Calculated properties

In experiments on unstrained AgCd2GaSe4 (orthorhombic wurtzite superstructure), the density is 5.763 g/cm³ (calculated from lattice parameters). Within r2SCAN meta-GGA, silver cadmium gallium selenide (AgCd2GaSe4) in Cm (+1% biaxial strain in the (010) plane) is found to have a cell length a of 15.60 Å, a lattice parameter b of 4.153 Å, a c-axis lattice parameter of 7.483 Å, a mass density of 5.479 g/cm^3, a mean nearest-neighbour distance of 2.518 Å and a shortest bond length from Ga to its first coordination sphere of 2.380 Å.
Experiment gives unstrained MnAl12 (1/0 cubic approximant, Im-3) a = 7.5 Å. Within r2SCAN meta-GGA, G-phase MnAl12 (-1.5% uniaxial strain along [111]) is found to have a cell length a of 7.384 Å, a mass density of 3.125 g/cm^3, a mean nearest-neighbour distance of 2.633 Å, a shortest bond length from Al to its first coordination sphere of 2.620 Å, a largest Al–ligand distance in the first coordination shell of 2.881 Å and an average lateral strain of 0.300 %.
Within r2SCAN meta-GGA, ordered Y2Hf0.5Zr1.5O7 in R-3m (-3% biaxial strain in the (0001) plane) is found to have a cell length a of 7.186 Å, a c-axis lattice parameter of 18.60 Å, a mass density of 6.178 g/cm^3, a mean nearest-neighbour distance of 2.097 Å, a shortest bond length from O to its first coordination sphere of 2.043 Å and a largest O–ligand distance in the first coordination shell of 2.301 Å.
FePd2Pt5 intermetallic in I4/mmm (at 1.5 GPa) was studied in DFT (PBEsol), where its cell length a equals 3.871 Å, its c-axis lattice parameter equals 15.43 Å, its mass density equals 17.88 g/cm^3, its mean nearest-neighbour distance equals 2.701 Å and its average nearest-neighbor distance at the 12-coordinate Pt site equals 2.728 Å.
Measurements on CeGa (Cmcm) find a = 4.473, b = 11.339, c = 4.201 Å (on the paper's own axes). Within DFT (PBEsol), CeGa intermetallic in Cmcm (+1% biaxial strain in the (001) plane) is found to have a cell length a of 4.332 Å, a lattice parameter b of 11.14 Å, a c-axis lattice parameter of 4.042 Å, a mass density of 7.146 g/cm^3, a mean nearest-neighbour distance of 2.826 Å and a shortest bond length from Ga to its first coordination sphere of 2.575 Å.
As measured, WB (I41/amd) has a = 3.11, c = 16.92 Å (tetragonal) and a density of 15.5 g/cm³ (tetragonal). α-WB was studied in r2SCAN meta-GGA, where its cell length a equals 3.133 Å, its c-axis lattice parameter equals 16.90 Å, its mass density equals 15.59 g/cm^3, its mean nearest-neighbour distance equals 2.103 Å, its shortest bond length from W to its first coordination sphere equals 2.320 Å and its largest W–ligand distance in the first coordination shell equals 2.484 Å.
Within r2SCAN meta-GGA, ordered Hf1.5Zr1.5N in R32 (at 3 GPa) is found to have a cell length a of 5.570 Å, a c-axis lattice parameter of 15.55 Å, a mass density of 9.985 g/cm^3, a mean nearest-neighbour distance of 2.230 Å, a shortest bond length from Hf to its first coordination sphere of 2.209 Å and a largest Hf–ligand distance in the first coordination shell of 2.209 Å.
Within r2SCAN meta-GGA, Co3AgAl4 intermetallic in P4/mmm (at 6 GPa) is found to have a cell length a of 2.789 Å, a c-axis lattice parameter of 12.40 Å, a mass density of 6.757 g/cm^3, a mean nearest-neighbour distance of 2.463 Å, a shortest bond length from Co to its first coordination sphere of 2.411 Å and a largest Co–ligand distance in the first coordination shell of 2.438 Å.
C34H42N6NiS4 in P-1 (at 2 GPa) was studied in r2SCAN+D3(BJ), where its cell length a equals 6.355 Å, its mass density equals 1.576 g/cm^3, its mean nearest-neighbour distance equals 1.162 Å, its shortest bond length from Ni to its first coordination sphere equals 2.126 Å, its largest Ni–ligand distance in the first coordination shell equals 2.148 Å and its (V − V_0)/V_0 equals -13.01 %.
ZrNbCN in Pmma (+1% biaxial strain in the (001) plane) was studied in r2SCAN meta-GGA, where its cell length a equals 5.481 Å, its lattice parameter b equals 3.163 Å, its c-axis lattice parameter equals 5.462 Å, its mass density equals 7.370 g/cm^3, its mean nearest-neighbour distance equals 2.267 Å and its shortest bond length from C to its first coordination sphere equals 2.268 Å.
Ba2MnP2O8 in C2/m (+1.6% biaxial strain in the (001) plane) was studied in HSE06 hybrid DFT, where its cell length a equals 12.40 Å, its lattice parameter b equals 5.377 Å, its c-axis lattice parameter equals 6.836 Å, its mass density equals 3.928 g/cm^3, its mean nearest-neighbour distance equals 1.763 Å and its shortest bond length from O to its first coordination sphere equals 1.524 Å.
MnPd7 intermetallic in Cmmm was studied in DFT (PBEsol), where its cell length a equals 5.466 Å, its lattice parameter b equals 10.94 Å, its c-axis lattice parameter equals 3.857 Å, its mass density equals 11.51 g/cm^3 and its mean nearest-neighbour distance equals 2.705 Å.
Within DFT (PBEsol), CoNiCu intermetallic in P3m1 (at 8 GPa) is found to have a cell length a of 2.434 Å, a c-axis lattice parameter of 6.024 Å, a mass density of 9.734 g/cm^3, a mean nearest-neighbour distance of 2.409 Å, a shortest bond length from Co to its first coordination sphere of 2.396 Å and a largest Co–ligand distance in the first coordination shell of 2.482 Å.
Experimentally, SrSnO3 (orthorhombic, Pnma) at ambient pressure has a density of 6.56 g/cm³ (powder, X-ray density). strontium tin oxide (SrSnO3) in Imma (at 2.5 GPa) was studied in HSE06 hybrid DFT, where its cell length a equals 5.687 Å, its lattice parameter b equals 8.007 Å, its c-axis lattice parameter equals 5.733 Å, its mass density equals 6.470 g/cm^3, its mean nearest-neighbour distance equals 2.133 Å and its shortest bond length from O to its first coordination sphere equals 2.045 Å.
C2N4O4Te3 in C2/c was studied in HSE06+D3, where its cell length a equals 14.35 Å, its lattice parameter b equals 9.142 Å, its c-axis lattice parameter equals 9.197 Å, its mass density equals 3.567 g/cm^3, its mean nearest-neighbour distance equals 1.505 Å and its β angle of the conventional unit cell equals 125.6 °.
Ti3Cu2In3 intermetallic in P-62m (+0.8% biaxial strain in the (0001) plane) was studied in DFT (PBEsol), where its cell length a equals 7.190 Å, its c-axis lattice parameter equals 3.032 Å, its mass density equals 7.525 g/cm^3, its mean nearest-neighbour distance equals 2.701 Å, its shortest bond length from Ti to its first coordination sphere equals 2.653 Å and its largest Ti–ligand distance in the first coordination shell equals 3.032 Å.
Within r2SCAN meta-GGA, LaIr2Zn2 intermetallic in I4/mmm is found to have a cell length a of 4.450 Å, a c-axis lattice parameter of 9.349 Å, a mass density of 11.73 g/cm^3, a mean nearest-neighbour distance of 2.619 Å, a shortest bond length from Ir to its first coordination sphere of 2.489 Å and a largest Ir–ligand distance in the first coordination shell of 2.489 Å.
Experiment gives Cu2SnTe3 (Imm2) a = 4.274, b = 12.833 Å (powder XRD, on the paper's own axes). Experiment gives Cu2SnTe3 (phase not stated) at ambient pressure a density of 6.23 g/cm³ (directly measured, not X-ray). copper tin telluride (Cu2SnTe3) in Imm2 (at 1 GPa) was studied in r2SCAN meta-GGA, where its cell length a equals 4.335 Å, its lattice parameter b equals 12.91 Å, its c-axis lattice parameter equals 6.043 Å, its mass density equals 6.175 g/cm^3, its mean nearest-neighbour distance equals 2.593 Å and its shortest bond length from Cu to its first coordination sphere equals 2.554 Å.
Measurements on C22F14 (C2/m) find a = 8.956, b = 7.671, c = 13.26 Å (X-ray diffraction, on the paper's own axes). C22F14 in C2/m (at 2 GPa) was studied in HSE06+D3, where its cell length a equals 8.722 Å, its lattice parameter b equals 7.449 Å, its c-axis lattice parameter equals 12.80 Å, its mass density equals 2.160 g/cm^3, its mean nearest-neighbour distance equals 1.323 Å and its shortest bond length from C to its first coordination sphere equals 1.203 Å.
Within HSE06 hybrid DFT, In3Al4P4As3 in R3m (at 6 GPa) is found to have a cell length a of 3.954 Å, a c-axis lattice parameter of 68.41 Å, a mass density of 4.309 g/cm^3, a mean nearest-neighbour distance of 2.401 Å, a shortest bond length from P to its first coordination sphere of 2.327 Å and a largest P–ligand distance in the first coordination shell of 2.495 Å.
LiCuGeSe3 in P1 was studied in HSE06 hybrid DFT, where its cell length a equals 6.805 Å, its lattice parameter b equals 6.865 Å, its c-axis lattice parameter equals 6.970 Å, its mass density equals 4.668 g/cm^3, its mean nearest-neighbour distance equals 2.384 Å and its shortest bond length from Se to its first coordination sphere equals 2.309 Å.
In experiments on SiO2 (coesite, C2/c), a = 7.143, c = 12.36 Å (296 K, monoclinic setting with gamma = 120 deg, X-ray diffraction, on the paper's own axes). In experiments on unstrained SiO2 (α tridymite, C2/c), the density is 2270 kg/m³. coesite (SiO2) in C2/c (-1.6% uniaxial strain along [001]) was studied in HSE06 hybrid DFT, where its cell length a equals 7.164 Å, its lattice parameter b equals 12.47 Å, its c-axis lattice parameter equals 7.068 Å, its mass density equals 2.896 g/cm^3, its mean nearest-neighbour distance equals 1.609 Å and its shortest bond length from Si to its first coordination sphere equals 1.599 Å.
RbBrCl2 in R-3m (+1% biaxial strain in the (0001) plane) was studied in HSE06 hybrid DFT, where its cell length a equals 6.237 Å, its c-axis lattice parameter equals 11.66 Å, its mass density equals 2.996 g/cm^3, its mean nearest-neighbour distance equals 2.649 Å, its shortest bond length from Br to its first coordination sphere equals 2.381 Å and its largest Br–ligand distance in the first coordination shell equals 2.381 Å.
zirconium indium sulfide (Zr3In2S6) in C2/m (-1.5% biaxial strain in the (010) plane) was studied in r2SCAN meta-GGA, where its cell length a equals 6.197 Å, its lattice parameter b equals 10.96 Å, its c-axis lattice parameter equals 7.819 Å, its mass density equals 4.510 g/cm^3, its mean nearest-neighbour distance equals 2.664 Å and its shortest bond length from S to its first coordination sphere equals 2.578 Å.